{"formula": "calcium fluoride", "sg": "P42/mnm", "observed": "CaF2 (Fm-3m): smallest direct gap = 12.1 eV (far-UV reflectance)", "xc": "HSE06@PBE", "calculated Eg^dir [eV]": 9.030}
{"formula": "WMo3Se8", "sg": "P-6m2", "case": "+0.75% uniaxial strain along [11-20]", "xc": "rVV10", "calculated Eg^dir [eV]": 1.172}
{"formula": "RbNbSe3", "sg": "Cmc21", "xc": "r2SCANh", "calculated Eg^dir [eV]": 0.536}
{"formula": "β-KrF2", "sg": "P42/mnm", "xc": "evGW0@r2SCAN", "calculated Eg^dir [eV]": 8.129}
{"formula": "orthorhombic tin(II) selenide", "sg": "Pnma", "case": "+1.6% uniaxial strain along [100], other dimensions held", "observed": "unstrained SnSe (orthorhombic layered Pmcn, Pnma): smallest direct gap = 1.05 eV (300 K, polarised white-light reflection/transmission)", "xc": "SCAN", "calculated Eg^dir [eV]": 1.179}
{"formula": "ZrV2O4", "sg": "Imma", "xc": "HSE", "calculated Eg^dir [eV]": 2.960, "maximum site-projected spin moment [Bohr magnetons]": 2.241}
{"formula": "As4S3O", "sg": "P1", "case": "+3% biaxial strain in the (001) plane, other dimensions held", "xc": "N12-SX", "calculated Eg^dir [eV]": 1.122}
{"formula": "beta-silicon nitride", "case": "+1% biaxial strain in the (0001) plane", "observed": "unstrained Si3N4 (Fd-3m): band gap = 5.05 eV", "xc": "TM", "calculated Eg^dir [eV]": 4.735}
{"formula": "BeGePAs", "sg": "I212121", "xc": "DD-r2SCANH", "calculated Eg^dir [eV]": 1.800}
{"formula": "MgZn2O3", "sg": "P-3m1", "observed": "MgZn2O3 (alloy, P63mc): band gap = 3.99 eV (film, optical transmission)", "xc": "GGA-PBEsol", "calculated Eg^dir [eV]": 1.899}
{"formula": "Sr2Ca2Mg2AsP3", "sg": "Cm", "case": "+1.5% shear strain between [001] and [010]", "xc": "GGA-PBEsol", "calculated Eg^dir [eV]": 1.209}
{"formula": "Ba4MgS5", "sg": "R-3m", "xc": "HSE", "calculated Eg^dir [eV]": 3.308, "hole eff. mass (directional harmonic avg.) [m₀]": 0.780, "Hill shear modulus [GPa]": 19.77, "E_Hill [GPa]": 52.17, "elastic stiffness coefficient c11 [GPa]": 65.12, "elastic stiffness coefficient c12 [GPa]": 42.07}